Ru9Pt [P-6m2] / GGA-PBEsol / volume: 13 Å³ per atom
DyPo [R-3m] / GGA-PBEsol / lattice constant a: 4.460 Å / lattice constant c: 11.14 Å / density: 9.640 g/cm³ / mean distance to the nearest neighbour: 3.175 Å
Sc3Fe2Cu6Ni [R-3m] / PET-OMat-S (machine-learned potential) / lowest optical phonon at the zone centre (negative if imaginary): 79.29 cm⁻¹
Mn2Ir2Co2GaSi [P-4m2] / PBEsol+DMFT / largest lasting moment of a d shell in the paramagnet: 3.585 μB / largest instantaneous moment of a d shell: 3.741 μB
Ba2Ca2ZnCd [Amm2] / PET-OMat-S (machine-learned potential) / bulk modulus: 15 GPa
B6P3AsSb2 [P3m1] / r2SCAN meta-GGA / elastic constant C13: 38.66 GPa / elastic constant C33: 348.0 GPa / elastic constant C44: 113.7 GPa / Poisson's ratio (Hill average): 0.147 / Vickers hardness (empirical estimate): 18.93 GPa / longitudinal speed of sound in a polycrystal: 8.060 km/s
CdZn2SSe2 [Imm2] / GGA-PBEsol / formation energy: -0.7 eV per atom
Zr2Ti3Ge4 [P21/c] / PET-OMat-S (machine-learned potential) / shear modulus (Hill average): 82.33 GPa / Young's modulus (Hill average): 203.1 GPa / Poisson's ratio (Hill average): 0.234 / longitudinal speed of sound in a polycrystal: 5.991 km/s / transverse speed of sound in a polycrystal: 3.532 km/s / elastic Debye temperature: 451.1 K
Ir3AlCu2 [P4mm] / r2SCAN meta-GGA / density: 15.26 g/cm³ / mean distance to the nearest neighbour: 2.571 Å / lattice constant a: 2.761 Å / lattice constant c: 10.43 Å / mean distance from the Al site to its 12 nearest neighbours: 2.674 Å
RbYBiH [R3m] / GGA-PBEsol (remark: without LO-TO splitting) / highest zone-center phonon frequency: 1203 cm⁻¹
ZrAu2Al [P63/mmc], -0.8% biaxial strain in the (0001) plane / MACE-MPA-0 (machine-learned potential) / energy relative to the unstrained cell: 2.051 meV/atom / mean in-plane stress, positive in tension: -2.216 GPa
IrGe [Pnma] / r2SCAN meta-GGA / lattice constant a: 5.570 Å / lattice constant b: 3.595 Å / lattice constant c: 6.268 Å / density: 14.02 g/cm³ / mean distance to the nearest neighbour: 2.484 Å / shortest distance from Ge to its first shell of neighbours: 2.484 Å [experiment: a = 5.611, b = 3.49, c = 6.281 Å (diffraction, on the paper's own axes)]